SevenNet-l3i5 (machine-learned potential) gives Ti3Ag (space group #221) a volume of 17 Å³/atom. In experiments on Ti3Ag (P4/mmm), the volume is 17.31 Å³/atom (diffraction).

PET-OMAD-S (machine-learned potential) gives AlAg (space group #123) a volume of 16 Å³/atom. Measurements on AlAg (R-3m) find a volume of 17.18 Å³/atom (diffraction).

DFT (PBEsol) gives La2B3C (space group #38) a volume of 18 Å³/atom.

r2SCAN meta-GGA gives Sc (space group Fm-3m) a volume of 25 Å³/atom. In experiments on it, the volume is 23.41 Å³/atom (diffraction).

PBE+D3(BJ) gives ScSbSe2Te (space group R3m) a volume of 26 Å³/atom.

r2SCAN meta-GGA gives Cu2Ag4GaSn (space group #38) a volume of 16 Å³/atom.

DFT (PBEsol) predicts that Be2SeS (space group #115) has a volume of 16 Å³/atom.

DFT (PBE) gives Sc3GaO6 (space group #146) a volume of 11 Å³/atom.

DFT (PBE) gives Si3GeO8 (space group C2) a volume of 15 Å³/atom.

vdW-DF-cx gives B2 NiMn (space group Pm-3m) a volume of 12 Å³/atom. In experiments on it, the volume is 13.23 Å³/atom (diffraction).

SevenNet-l3i5 (machine-learned potential) gives LuSiGeNbO8 (space group I-4m2) a volume of 12 Å³/atom.

DFT (PBEsol) gives HfMoN2 (space group #187) a volume of 11 Å³/atom.

PET-MAD-S 1.6 (machine-learned potential) gives HfPb2Si3N8 (space group #5) a volume of 13 Å³/atom.

GFN1-xTB (tight binding) predicts that In3GaAl4P6As2 (space group #8) has a volume of 23 Å³/atom.

rigid-ion Morse (force field) predicts that rutile SnO2 has a volume of 12 Å³/atom. Measurements on it find a volume of 11.92 Å³/atom (diffraction).

PW91 predicts that Cr2MnO4 (space group #227) (remark: not the ground state) has a volume of 11 Å³/atom. Experimentally, it has a volume of 10.72 Å³/atom (diffraction).

DFT (PBE) gives Co2Si-type Ni2Ge a volume of 12 Å³/atom.

MACE-MPA-0 (machine-learned potential) predicts that Ge2N2O (space group #36) has a volume of 14 Å³/atom. Measurements on Ge2N2O (Cmc21) find a volume of 13.68 Å³/atom (diffraction).

DFT (PBE) gives Ga5N2PAs2 (space group Cm) a volume of 18 Å³/atom.

rev-vdW-DF2 gives GeTiO3 (space group #148) a volume of 14 Å³/atom.

DFT-LDA predicts that chalcopyrite LiGaTe2 has a volume of 29 Å³/atom.

PET-OMAD-S+D3(BJ) (machine-learned potential) gives In4AsSb3 (space group #215) a volume of 32 Å³/atom.

DFT (PBE) predicts that CsRbO6Cl2 (space group R3m) has a volume of 21 Å³/atom.

PET-OMAD-S (machine-learned potential) predicts that alpha-WB (space group I41/amd) has a volume of 10 Å³/atom. Experiment gives it a volume of 10.27 Å³/atom (diffraction).

r2SCAN meta-GGA predicts that δ′-LiAl3 (space group Pm-3m) has a volume of 16 Å³/atom.

rVV10 gives MoPtS3Se (space group #6) a volume of 21 Å³/atom.

DFT (PBEsol) gives PbBaTi2O6 (space group #123) a volume of 12 Å³/atom.

PET-OMat-S (machine-learned potential) gives Co4NiPt3B4 (space group #38) a volume of 10 Å³/atom.

PBE+D3(BJ) gives LiCuHgI4 (space group #16) a volume of 34 Å³/atom.

optB88-vdW predicts that antifluorite Rb2Se (space group Fm-3m) has a volume of 43 Å³/atom. When it is measured, the volume is 42.97 Å³/atom (diffraction).

DFT (PBE) predicts that NaLi3H4 (space group #221) has a volume of 10 Å³/atom.

DFT (PBE) gives face-centered cubic Pt a volume of 16 Å³/atom. In experiments on it, the volume is 15.09 Å³/atom (diffraction).